In the lab, Co4N (Pm-3m) shows an ordered moment of 1.48 μB (film, for Co, 300 K, XMCD). r²SCAN predicts that tetracobalt nitride (Pm-3m, #221) (at 4 GPa) has a density of states within about 0.2 eV of the Fermi level of 0.993 states/eV per atom, a spin polarisation near the Fermi level of -80.04 % and a largest spin moment on one atom of 2.080 μB.

r²SCAN gives Sr3Ga3Si2SbO14 (P321, #150) a mean electron mass of 0.44 electron masses.

r2SCAN-L predicts that Ru2CoAl4 (P4/mmm) has an energy of formation of -0.56 eV per atom.

PBEsol gives Ag4Sn3Se8 (R-3m, #166) (biaxially strained by -1.6% in the (11-20) plane) a density of states within about 0.4 eV of the Fermi level of 0.310 states/eV per atom, an energy relative to the unstrained cell of 3.621 meV/atom and a mean in-plane stress, positive in tension of -1.404 GPa.

AM05 predicts that ordered Si0.125Ge0.875 (P-4m2, #115) (-3% axial strain in the [001] direction) has an energy relative to the unstrained cell of 5.994 meV/atom and a uniaxial stress, positive in tension of -2.678 GPa.

HSE06 predicts that Cd4OS3 (Pmn21, #31) (+3% strain along [100], no Poisson relaxation) has a theoretical smallest direct gap of 1.762 eV and a uniaxial stress, positive in tension of 2.762 GPa.

HSE06 predicts that TlKIn2O2 (Cm) (at 8 GPa) has a density of states within about 0.2 eV of the Fermi level of 0.059 states/eV per atom.

HSE03+SOC predicts that W2NiPt (Pmm2, #25) (at 2 GPa) has a volume of 14.1 Å³ per atom.

r²SCAN predicts that ScBi2SeS3Cl (Cm, #8) (biaxially strained by -0.75% in the (001) plane) (remark: doubtful: a label or description may not fit the structure that was computed) has a volume of 24.7 Å³ per atom.

r²SCAN predicts that Hf2ZrNbO8 (C2/m) has a mean distance from the Nb site to its 6 nearest neighbours of 2.051 Å.

PBEsol gives KLiNb2S6 (R3, #146) a bulk modulus of 24 GPa.

r²SCAN gives La12Ga3Al (P4/mmm) a volume of 30.3 Å³ per atom.

HSE06 gives Hf4Zr4CN (C2/m, #12) a theoretical band gap of 0.00 eV.

HSE06 gives MgCd2Hg2Te5 (R3m, #160) an energy of formation of -0.55 eV per atom.

TASK predicts that Fe7Sn (I4/mmm) has a net moment of 2.42 μB per atom.

PET-OMat-S (machine-learned potential) predicts that ordered AlAs0.4Sb0.6 (R-3m, #166) (-2% axial strain in the [0001] direction) has an energy relative to the unstrained cell of 2.557 meV/atom and a uniaxial stress, positive in tension of -1.933 GPa.

r²SCAN gives Sr3Al2O6 (I4/mmm) a hole mass (harmonic mean over directions) of 1.085 m_e.

EAM (force field) gives TiMoCo3Pt3 (P-4m2, #115) a volume of 13.8 Å³ per atom.

optB88-vdW predicts that COTe (R3m, #160) (+2% axial strain in the [11-20] direction) has an energy relative to the unstrained cell of 0.021 meV/atom and a uniaxial stress, positive in tension of 0.183 GPa.

HSE06 gives LiCa2RuO6 (I4/m, #87) (-0.8% axial strain in the [110] direction) (remark: doubtful: the cells may differ in a second way, such as a distortion that only some of them made, so their differences needn't come from the stated change) a theoretical band gap of 0.60 eV.

r²SCAN predicts that Zr3VO (Cmcm, #63) (non-spin-polarized) has a density of states within about 0.2 eV of the Fermi level of 1.186 states/eV per atom and an energy relative to the ferromagnetic start of 339.7 meV per V atom.

PBEsol+U gives SrV2MoO8 (C2/m, #12) (biaxially strained by -2.25% in the (010) plane) a largest spin moment on one atom of 1.176 μB.

r²SCAN predicts that La3Mg4Y (P4/mmm) (on the lattice of Sr3Mg4Y) has a theoretical band gap of 0.00 eV.

r2SCAN+D3(BJ) predicts that C2H6Cd (P21/c, #14) (strained +2.25% in shear between [010] and [100]) has a theoretical band gap of 4.12 eV.

MACE-MPA-0 (machine-learned potential) predicts that La2Lu2In2O (I4/mmm, #139) has a volume of 26.2 Å³ per atom.

Experimentally, SiS2 (I-42d) has a volume of 21.34 Å³/atom (diffraction). r2SCAN+D3(BJ) gives silicon(IV) sulfide (I4/mcm, #140) a volume of 26.0 Å³ per atom.

HSEsol predicts that CsRbRhCl4Br2 (I-4m2) (remark: doubtful: the run may have ended in a false, metastable or unconverged electronic or spin state) has a theoretical band gap of 0.00 eV.

rev-vdW-DF2 predicts that yttrium trichloride (Pmmn, #59) has an onset of strong absorption (10 per μm) of 4.271 eV, a reflectance at 589 nm of 11.38 %, a refractive index at 589 nm of 2.018, an extinction coefficient at 589 nm of 0.000, a refractive index at 193 nm of 2.568 and an extinction coefficient at 193 nm of 0.696.

HSE06 gives ordered CdSe0.5Te0.5 (P3m1, #156) an elastic constant C33 of 74.83 GPa, an elastic constant C44 of 12.87 GPa, a Poisson's ratio (Hill average) of 0.345, a longitudinal speed of sound in a polycrystal of 3.386 km/s, a transverse speed of sound in a polycrystal of 1.645 km/s and an elastic Debye temperature of 173.2 K.

PBEsol predicts that CsGeBiI6 (P312, #149) has a mean electron mass of 0.53 electron masses.

PBEsol predicts that ordered Na0.8Li0.2I (R-3m, #166) (biaxially strained by -2% in the (11-20) plane) has a volume of 30.7 Å³ per atom.

MS2 predicts that Y3PS2 (C2/m, #12) (Immm ordering) has a density of states within about 0.4 eV of the Fermi level of 0.360 states/eV per atom.